Computed values

Calculations on the (101) surface of BiScSiO5 (P21/c) with DFT (r2SCAN) yield a surface energy of 0.8 J/m².

Calculations on ι-Ce7O12 with DFT (r2SCAN) yield a formation energy of -3.7 eV per atom.

Calculations on Mg7Zn8AlOF31 (Cmm2) with r2SCAN+rVV10 yield a formation energy of -3.2 eV per atom.

With DFT (r2SCAN), we obtain for half-Heusler ZrRuTe (110) (remark: on (110), next to Ru and Zr) a barrier to splitting adsorbed H2 in r2SCAN of 0.13 eV, a transition-state energy for splitting H2 in r2SCAN of -0.18 eV and an energy of H2's fragments side by side in r2SCAN of -1.24 eV.

With DFT (r2SCAN), we obtain for dicalcium cuprate (001) (Immm) (remark: on (001), with the saddle 0.11 eV below the gas) a barrier to splitting gaseous NH3 in r2SCAN of 0.00 eV.

With r2SCAN+rVV10, we obtain for CuHgZn14 (P-6m2) a formation energy of 0.0 eV per atom.

Calculations on La3C12As2 (P-3m1) with r2SCAN+D4 yield a density of 4.85 g/cm³, an energy above competing phases of 5 meV/atom and a states at Fermi level of 0.20 per eV per atom.

With r2SCAN+D4, we obtain for Sb4Te (C2/m) a formation energy of 0.0 eV per atom.

With DFT (r2SCAN), we obtain for Lu7ScHf6N14 (P1) a shear modulus of 177 GPa and a Young's modulus of 422 GPa.

Calculations on K2Ni9B6 (R-3c) with DFT (r2SCAN) yield a formation energy of -0.1 eV per atom.

Calculations on CaPbGeO4 (100) (Pnma) with DFT (PBEsol) yield an ionization energy of 5.0 eV.

Calculations on Mg3Be8Al6Ge2N16 (P-3m1) with DFT (r2SCAN) yield a formation energy of -1.0 eV per atom.

With DFT (r2SCAN), we obtain for Co2Zn11 (I-43m) a volume of 13 Å³ per atom. Experimentally, it has a volume of 13.86 Å³/atom (296 K, diffraction).

Calculations on Co7RhAs16O48 (C2/m) with r2SCAN+U yield a calculated band gap of 0.9 eV.

Calculations on a hydrogen interstitial defect in YAlSi (Cmcm) with DFT (r2SCAN) (remark: in a cell of 12 atoms) yield a binding energy of one added H atom of -0.18 eV and a volume that one added H atom takes up of 2.2 Å³.

With HSE06+D3, we obtain for GeAsS3Cl (P-3) a formation energy of -0.4 eV per atom.